| Formula | Symmetry | Case | Functional | Result | experiment |
|---|---|---|---|---|---|
| Ti4InAlN2 | P-3m1 | - | r2SCAN | computed energy gap 0.00 eV | - |
| triclinic K5P3S8 | P1, no. 1 | - | HSE06+D3 | net magnetic moment μ 0.00 μ_B/atom | - |
| hexagonal niobium nitride (NbN) | P-62m, no. 189 | - | r2SCAN | net magnetic moment μ 0.00 μ_B/atom | - |
| SnF3 | R-3 | - | r2SCAN with independent particles and HSE06's gap | independent-particle electronic dielectric constant 2.60; Abbe number 24.1; polarization-dependent absorption edge shift 0.14 eV; maximum theoretical power conversion efficiency (PCE) of a solar absorber layer 500 nm thick 0.0 %; absorption coefficient at 589 nm 0.00 per μm | - |
| cubic AlBr3La3 | Pm-3m, no. 221 | - | PBEsol | resistivity of a square wire of width 8 nm at 300 K 76.8 μΩ cm | - |
| orthorhombic zinc germanium nitride | Pna21, no. 33 | - | HSE06 | computed energy gap 3.25 eV | band gap 3.42 eV (powder) |
| monoclinic Ba4N2Te | P2/m, no. 10 | - | r2SCAN+rVV10 | volumetric mass density 5.04 g/cm^3; E_coh 4.02 eV/atom | - |
| Rb2SiAs2F12 | R-3 | - | r2SCAN | enthalpy of formation -2.83 eV/atom | - |
| triclinic Au2O12S3 | P-1, no. 2 | - | r2SCAN+rVV10 | net magnetic moment μ 0.00 μ_B/atom | - |
| LaGa2 | P6/mmm | - | phonons alone in r2SCAN, at 300 K | electron mean free path λ at 300 K (r2SCAN) 4.0 nm | - |
| orthorhombic B2Li2S5 | Cmcm, no. 63 | - | r2SCAN+rVV10 | computed Kane energy at the minimum direct band gap 0.00 eV | - |
| rhombohedral B4CdTi3 | R-3m, no. 166 | - | r2SCAN | computed energy gap 0.00 eV | - |
| rhombohedral magnesium hexafluorosilicate (MgSiF6) | R-3, no. 148 | - | HSE06 | computed energy gap 10.41 eV | - |
| C15 ytterbium dialuminide | - | - | r2SCAN | enthalpy of formation -0.49 eV/atom | - |
| tetragonal CaGe3Sb3Te | P4/mmm, no. 123 | - | r2SCAN | total solar absorptance of a smooth, flat surface 22 %; localised surface plasmon Q factor (−ε_1/ε_2) for 532 nm light 0.72; optical reflectivity at a wavelength of 532 nm 77 %; T_vis (daylight, 10 nm thick film) 24 %; polarised reflectance contrast ΔR at 532 nm 22 points | - |
| β-As2Te3 | R-3m | - | r2SCAN+D4 | net magnetic moment μ 0.00 μ_B/atom | - |
| RbI2 | P-1 | - | r2SCAN | minimum interband spacing to the next-higher band over near-edge electron states 0.02 eV; smallest energy separation to the next band among states near the valence band maximum 0.03 eV; r2SCAN mean in-plane electron effective mass m_e* 0.18 m_e | - |
| hexagonal titanium monotelluride (TiTe) | P63/mmc, no. 194 | - | r2SCAN | net magnetic moment μ 0.00 μ_B/atom | - |
| 2H-LiS2Ta | P63/mmc, no. 194 | temperature: 300 | Boltzmann equation in PET-MAD, on a structure that the potential relaxed and DFT didn't | mean lattice thermal conductivity κ_L at 300 K (BTE, machine learning potential) 5.37 W/(m·K); highest principal lattice thermal conductivity at 300 K from the Peierls–Boltzmann equation with a machine-learned force field 7.00 W/(m·K); κ_L along the lowest-κ direction at 300 K (MLIP, BTE) 2.11 W/(m·K); lattice thermal conductivity anisotropy ratio κ_max/κ_min at 300 K (BTE, machine-learned potential) 3.32; average isotopically pure lattice thermal conductivity at 300 K (BTE, machine-learning potential) 5.40 W/(m·K); mean ratio of phonon linewidth to phonon frequency at 300 K from the Boltzmann equation with MLIP force constants 2.7 % | - |
| trigonal HfMoNb4 | P-3m1, no. 164 | pair: Mo Nb | a learned potential | lowest two-atom swap energy from a machine-learned potential (MLIP-relaxed cells, no DFT relaxation) -0.19 eV; ΔE of the lowest-energy other atomic arrangement vs. the reference crystal by machine-learning force field (minimal cells, or any cell if clearly more stable than the reference, MLFF-relaxed and not DFT-relaxed) -25 meV atom⁻¹ | - |
| orthorhombic BiF4Tl | Immm, no. 71 | - | r2SCAN+rVV10 | enthalpy of formation -2.41 eV/atom | - |
| monoclinic sodium bismuth sulfide (NaBiS2) | C2/c, no. 15 | - | HSE06 | computed lowest direct bandgap 1.49 eV | NaBiS2 (alloy, Fm-3m): band gap 1.4 eV (nanostructure, optical absorption) |
| half-Heusler MgPdSb | - | wavelength: 633, thickness: 10 | PBEsol, for the best-conducting or the mean polarisation | lowest plasmon energy ħω_p (highest-conductivity or averaged polarization) 1.97 eV | - |
| cubic S2SeSn3 | P213, no. 198 | - | DD-r2SCANH with spin-orbit coupling | computed energy gap 2.09 eV | - |